Sr2PI in R-3m | HSE06@PBE | calculated smallest valence-to-conduction band gap at the same k-point: 2.415 eV
3C-SiC in No. 216, at a pressure of 8 GPa | HSE06@PBE | calculated smallest valence-to-conduction band gap at the same k-point: 5.812 eV [lab value: SiC (cubic, F-43m) at ambient pressure: smallest direct gap 6.0 eV (300 K)]
cubic ZnSe, ε_biax = +2% in the (111) plane, all other strains zero | GW (G₀W₀@PBE) | calculated smallest valence-to-conduction band gap at the same k-point: 2.109 eV [lab value: unstrained ZnSe (zincblende, F-43m): band gap 2.82 eV (0 K)]
zinc-blende BP, +2.4% [001] uniaxial strain, lateral dimensions fixed | DFT (LDA) | calculated smallest valence-to-conduction band gap at the same k-point: 3.269 eV [lab value: BP (F-43m): smallest direct gap 4.25 eV (film, photo- and electroreflectance)]
CdAl2S4 in No. 227, fixed ZnAl2S4 cell | HSE06@PBE | calculated smallest valence-to-conduction band gap at the same k-point: 3.546 eV [lab value: unstrained CdAl2S4 (tetragonal, I-4): band gap 4.2 eV (approximate)]
LiF in Fm-3m, at 3 GPa | GW (G₀W₀@PBEsol) | calculated smallest valence-to-conduction band gap at the same k-point: 13.86 eV [lab value: LiF (Fm-3m) at ambient pressure: band gap 13.6 eV (direct)]
antifluorite K2S | HSE06@PBE | calculated smallest valence-to-conduction band gap at the same k-point: 3.464 eV
Cd2SeTe in No. 160 | PBE+D3 | calculated smallest valence-to-conduction band gap at the same k-point: 0.293 eV
InGaN2 in No. 115, (110)-plane biaxial strain: +1% | DFT-PBE (remark: doubtful: the gap is so narrow that the bands may be crossed or inverted) | calculated smallest valence-to-conduction band gap at the same k-point: 0.096 eV [lab value: In0.5Ga0.5N (alloy, wurtzite, P63mc): band gap 1.75 eV (film, 295 K, optical absorption)]
α-NaFeO2-type KBiS2, fixed TlBiS2 cell | GW (G₀W₀@PBEsol) | calculated smallest valence-to-conduction band gap at the same k-point: 2.491 eV [lab value: unstrained KBiS2 (alloy, Fm-3m): band gap 1.23 eV (diffuse reflectance)]
In2AlP3 in No. 119 | HSE06@PBE | calculated smallest valence-to-conduction band gap at the same k-point: 2.123 eV
tetragonal PbTiO3 in P4mm, -2% biaxial strain in the (001) plane | GW (G₀W₀@LDA) | calculated smallest valence-to-conduction band gap at the same k-point: 4.341 eV
orthorhombic FeSe2, -1% uniaxial strain parallel to [001] | HSEsol | calculated smallest valence-to-conduction band gap at the same k-point: 1.993 eV
layered LiCoO2 in R-3m, -3% biaxial strain in the (10-10) plane | hybrid DFT (HSE06) | calculated smallest valence-to-conduction band gap at the same k-point: 4.370 eV
CaZn2P2 in P-3m1 | r2SCAN+D3(BJ) | calculated smallest valence-to-conduction band gap at the same k-point: 1.492 eV
wurtzite ZnTe | hybrid DFT (HSE06) | calculated smallest valence-to-conduction band gap at the same k-point: 2.287 eV [lab value: ZnTe (P63mc): band gap 2.3 eV (nanostructure, micro-photoluminescence of single nanowires at room temperature)]
cubic SrF2 in Fm-3m, at 3 GPa | DFT-PBEsol | calculated smallest valence-to-conduction band gap at the same k-point: 7.193 eV
ZrSiC2 in P3m1 | PBE0 | calculated smallest valence-to-conduction band gap at the same k-point: 2.174 eV
anhydrite (CaSO4) in No. 63 | HSE06+D3(BJ) | calculated smallest valence-to-conduction band gap at the same k-point: 8.628 eV
ZnSiN2 in No. 160, (0001)-plane biaxial strain: +0.75% | PBE+D3(BJ) | calculated smallest valence-to-conduction band gap at the same k-point: 0.654 eV
fluorite CaF2, at a pressure of 5 GPa | PBE0@PBE | calculated smallest valence-to-conduction band gap at the same k-point: 10.92 eV [lab value: CaF2 (fluorite, Fm-3m) at ambient pressure: smallest direct gap 11.7 eV (single crystal, Γ15-Γ1 interband transition, above exciton peak, reflection spectra)]
ceria (CeO2) in Fm-3m, at 5 GPa | PBE0 | calculated smallest valence-to-conduction band gap at the same k-point: 4.614 eV [lab value: CeO2 (cubic fluorite, Fm-3m) at ambient pressure: smallest direct gap 3.27 eV (powder, UV-vis absorption)]
β-Y2Si2O7 | SCAN | calculated smallest valence-to-conduction band gap at the same k-point: 5.418 eV
B6P in R-3m, +2.4% biaxial strain in the (0001) plane, other dimensions held | vdW-DF-C09 | calculated smallest valence-to-conduction band gap at the same k-point: 2.417 eV
half-Heusler LiAlSi, (110)-plane biaxial strain: +2% | hybrid DFT (HSE06) | calculated smallest valence-to-conduction band gap at the same k-point: 1.988 eV
rock-salt SrS, (111)-plane biaxial strain: +3% | DFT (LDA) | calculated smallest valence-to-conduction band gap at the same k-point: 2.584 eV [lab value: unstrained SrS (NaCl type, Fm-3m): smallest direct gap 4.83 eV (single crystal, 2 K, direct gap at X point)]
CdCl2 in No. 166, (0001)-plane biaxial strain: +2.4% | revPBE+D3(BJ) | calculated smallest valence-to-conduction band gap at the same k-point: 3.542 eV [lab value: unstrained CdCl2 (R-3m): band gap 6.4 eV (single crystal, near-normal-incidence reflectance)]
TiSiC2 in No. 115 | DFT-PBEsol | calculated smallest valence-to-conduction band gap at the same k-point: 0.359 eV
LaLuO3 in No. 187 | HSE03 | calculated smallest valence-to-conduction band gap at the same k-point: 3.236 eV [lab value: LaLuO3 (Pnma): optical gap 5.6 eV (at an unstated temperature, on a single crystal)]
LiZnP in No. 216, -1.5% uniaxial strain parallel to [001] | DFT (LDA) | calculated smallest valence-to-conduction band gap at the same k-point: 1.747 eV
3C-GaP, (001)-plane biaxial strain: -1.5% | GW (G₀W₀@PBEsol) | calculated smallest valence-to-conduction band gap at the same k-point: 2.823 eV [lab value: unstrained GaP (zincblende, F-43m): smallest direct gap 2.8 eV (0 K)]
half-Heusler ZrCoSb | AM05 | calculated smallest valence-to-conduction band gap at the same k-point: 1.796 eV